Calculated properties

According to PBE0, triclinic C6H10N4O in P-1, #2 (at p = 1 GPa) has a calculated band gap of 5.79 eV.
According to DFT-PBEsol, rhombohedral PdAu2Sn4 in R-3m, #166 (with the lattice vectors of PdAu2In4) has a calculated band gap of 0.00 eV.
According to DFT-HSE06, cubic MgSnF6 in Fm-3m, #225 has a calculated band gap of 7.48 eV.
According to B1WC, trigonal BaRhO6Cl in P312, #149 has a calculated band gap of 2.19 eV.
At the DFT-HSE06 level, trigonal AgCo4Ni3 in P3m1, #156 ((0001) plane strained biaxially by -0.75%) shows a calculated band gap of 0.00 eV.
At the optB88-vdW level, Cs2PtI6 in Fm-3m (+1.5% biaxial strain in the (111) plane, other dimensions held) (remark: doubtful: the gap is so narrow that the bands may be crossed or inverted) shows a calculated band gap of 0.14 eV. Experiment gives unstrained Cs2PtI6 (Fm-3m) a band gap of 1.3 eV (powder, experimental gap).
According to HISS, Nb3VAu2 in P1 has a calculated band gap of 0.00 eV.
According to HSE12, TaNb2Cr2N5 in Imm2 has a calculated band gap of 0.00 eV.
According to rev-vdW-DF2, monoclinic Hf2PtS2Se4 in Cm, #8 (uniaxially strained by -2% along [001]) has a calculated band gap of 0.66 eV.
At the HSEsol level, tetragonal CSe2 in P4_2/mnm, #136 (at p = 4.5 GPa) shows a calculated band gap of 1.66 eV.
According to r2SCAN+rVV10, hexagonal YAuPb in P6_3/mmc, #194 has a calculated band gap of 0.00 eV.
According to PBEsol+DMFT, HfNbCrN3 in C2/m (remark: not the ground state) has a calculated band gap of 0.00 eV.
At the DFT-PBEsol level, orthorhombic MoPt2 in Immm, #71 ((010) plane strained biaxially by -1%) shows a calculated band gap of 0.00 eV.
At the M06-SX level, cubic BeHg3S4 in P-43m, #215 ((001) plane strained biaxially by -1.2%) shows a calculated band gap of 1.52 eV.
At the SCAN level, Zr6Si2BC in C2/m shows a calculated band gap of 0.00 eV.
According to DFT-HSE06, tetragonal CaLaZn in I4mm, #107 has a calculated band gap of 0.00 eV.